Simulation summary

crystal; space group; case; functional; remark; result; lab value
scandium oxybromide; Pmmn, orthorhombic; two-dimensional (2D) nanosheet, 2 layers; HSE06+D3(BJ); -; ionization potential 8.07 eV; -
LiP; P21/c; (010) surface, 4.9 Å film; HSEsol; doubtful: it includes the strain energy of another functional's geometry; E_surf 0.70 J/m²; -
SrPd₅Bi₂ (001); Immm, orthorhombic; 17.2 Å film; r²SCAN+SOC; -; DOS near E_F (about ±0.2 eV) 0.495 states/eV per atom; -
GdPd₂Ga₂Si; Cmmm, orthorhombic; -; hybrid DFT (HSE06); -; heat of formation -0.84 eV per atom; -
Co₂AuS₄; I4₁/amd, tetragonal; Mn-for-Au substitution, 1 in 4; DFT (r2SCAN); -; "DOS near E_F (about ±0.4 eV) 0.373 states/eV per atom; spin polarization near the Fermi level 12.98 %; total spin magnetic moment of the cell 4.034 μ_B; maximum local spin moment 3.957 μ_B"; -
iridium; -; slab cut parallel to the (0001) plane, about 13 Å thick, with Pd for the outermost Ir; WC; -; DOS near E_F (about ±0.2 eV) 1.334 states/eV per atom; -
ZrNbSe2Te2; P2/m; Bi substituting for Te, 1 in 8; HSEsol; -; DOS near E_F (about ±0.4 eV) 0.423 states/eV per atom; -
Mo; Pm-3n; (001) surface, 3.1 Å film; hybrid DFT (HSE06); doubtful: it includes the strain energy of another functional's geometry; E_surf 3.10 J/m²; Mo (bcc, Im-3m): mean surface energy = 2.2 J/m²
ilmenite-type zinc metastannate; -; W-for-Zn substitution, 1 in 8; evGW@r²SCAN; -; "calculated width of the largest electronic gap close to E_F 1.850 eV; calculated HOMO-LUMO energy gap ΔE_HL 1.397 eV"; undoped ZnSnO3 (R-3): band gap = 3.7 eV (powder, optical absorption)
CsNa2Bi; Pmmn; -; DFT-PBEsol; -; K_0 11 GPa; -
Ti₂VMoC₄ (11-20); R3m, rhombohedral; 7.5 Å film; DFT (LDA); -; DOS near E_F (about ±0.2 eV) 0.453 states/eV per atom; -
Mg₂LaSi₂; P4/mmm, tetragonal; neutral vacancy on the Si sublattice, 40-atom cell; MS1; -; DOS near E_F (about ±0.4 eV) 0.311 states/eV per atom; -
KAu₂AsSe₄; I222, orthorhombic; -; hybrid DFT (HSE06); -; "strong-absorption onset (α = 10 μm⁻¹) 2.319 eV; reflectivity R(λ = 589 nm) 26.73 %; refractive index at 589 nm 3.106; imaginary part of the refractive index at 589 nm 0.311; refractive index at 193 nm 2.071; imaginary part of the refractive index at 193 nm 1.429"; -
Ga₄C₃; C2/m, monoclinic; -; DFT (r2SCAN); doubtful: two programs disagree under PBEsol; volume per atom 12.4 Å3/atom; -
Sr₂Cu₃O₅; Cmmm, orthorhombic; Ca-for-Sr substitution, 1 in 8; DFT (r2SCAN); -; substitutional energy -0.08 eV; -
Ir₂Rh (001); Immm, orthorhombic; 12.1 Å film; optB86b-vdW; -; DOS near E_F (about ±0.2 eV) 1.415 states/eV per atom; -
infinite-layer LaNiO₂; -; Sn-for-Ni substitution, 1 in 8; r²SCAN+rVV10; -; "DOS near E_F (about ±0.4 eV) 0.131 states/eV per atom; spin polarization near the Fermi level -12.74 %; total spin magnetic moment of the cell 1.929 μ_B; maximum local spin moment 1.146 μ_B"; -
VSn (001); I4/mmm, tetragonal; 22.3 Å film; DFT (r2SCAN); -; E_surf 0.64 J/m²; -
LaY₄Al₂ (10-11); R-3m, rhombohedral; 13.5 Å film; r²SCAN+SOC; -; DOS near E_F (about ±0.2 eV) 1.282 states/eV per atom; -
ZrTaC₂; Pmmn, orthorhombic; -; hybrid DFT (HSE06); -; calculated electronic band gap 0.00 eV; -
ZrTiSi; P31m, trigonal; Ga-for-Si substitution (next to 6 Ti and 3 Zr), 1 in 9; DFT (LDA); -; DOS near E_F (about ±0.4 eV) 0.898 states/eV per atom; -
Mg₃Cd₂HgTe₆; P3m1, trigonal; neutral vacancy on the Hg sublattice, 48-atom cell; hybrid DFT (HSE06); -; "calculated width of the largest electronic gap close to E_F 1.543 eV; calculated HOMO-LUMO energy gap ΔE_HL 0.000 eV"; -
Ta5Nb3C2N2; P3m1; neutral C vacancy (site 2 of 2), 48-atom cell, from the pure elements; DFT (LDA); doubtful: it includes the strain energy of another functional's geometry; defect formation enthalpy ΔH_f 3.04 eV; -
Co₅Te₆ (10-11); R-3, rhombohedral; 16.2 Å film; DFT (r2SCAN); -; work function φ 4.65 eV; -
SbTeSe; P-1, triclinic; -; PET-OMAD-S+D3(BJ) (machine-learned potential); doubtful; K_0 45 GPa; -
HfZr5P6; C2/m; W substituting for Zr (site 3 of 3), 1 in 15; AM05; doubtful: it includes the strain energy of another functional's geometry; substitutional energy 3.60 eV; -
Mg4CuO5; I4/mmm; -; DFT-PBEsol; -; "DOS near E_F (about ±0.2 eV) 0.163 states/eV per atom; spin polarization near the Fermi level -38.26 %; maximum local spin moment 0.476 μ_B"; -
CrB-type ScSi; Cmcm; Ru substituting for Si, 1 in 14; hybrid DFT (HSE06); doubtful: it includes the strain energy of another functional's geometry; substitutional energy 1.11 eV; -
Rb₃Na₂AuSb₂ (11-20); R-3m, rhombohedral; 11.5 Å film; MS-PBEl; -; electron affinity 1.79 eV; -
MgAgZn₂Se₄; I-42m, tetragonal; -; r²SCAN-L; -; DOS near E_F (about ±0.4 eV) 0.528 states/eV per atom; -
RbYTl₂I₆; R3, rhombohedral; -; DFT (r2SCAN); -; heat of formation -1.44 eV per atom; -
NbIrIn (10-10); P-62m, hexagonal; 13.3 Å film; DFT (LDA); -; DOS near E_F (about ±0.2 eV) 0.579 states/eV per atom; -